Calculated properties

Formula; Symmetry; Case; Method; Remark; Result; measured
SrHBr; P4/nmm; Te substituting for Br, 1 in 16; HSE06+D3(BJ); -; "theoretical widest gap near the Fermi level 2.833 eV; theoretical gap between filled and empty levels 1.313 eV; net spin moment of the cell 1 μB; largest spin moment on one atom 0.405 μB"; -
zinc-blende GeC; -; As substituting for C, 1 out of 16; PBE0; -; "theoretical widest gap near the Fermi level 1.610 eV; theoretical gap between filled and empty levels 0.000 eV"; -
cubic ordered Mg2Sn0.5Si0.5O4; F-43m, no. 216; -; B3LYP; -; "theoretical widest gap near the Fermi level 5.421 eV; theoretical gap between filled and empty levels 5.421 eV"; -
hexagonal ordered W0.5Mo0.5SeS; P-6m2, no. 187; neutral W-on-Se antisite defect, supercell size: 24 atoms; hybrid DFT (HSE06); doubtful: the k-mesh, or the interpolation on it, may be too coarse; "theoretical widest gap near the Fermi level 0.702 eV; theoretical gap between filled and empty levels 0.000 eV; net spin moment of the cell 0.500 μB; largest spin moment on one atom 0.605 μB"; W0.5Mo0.5SeS (alloy, P63/mmc): optical gap 1.74 eV (nanostructure, UV-Vis absorbance)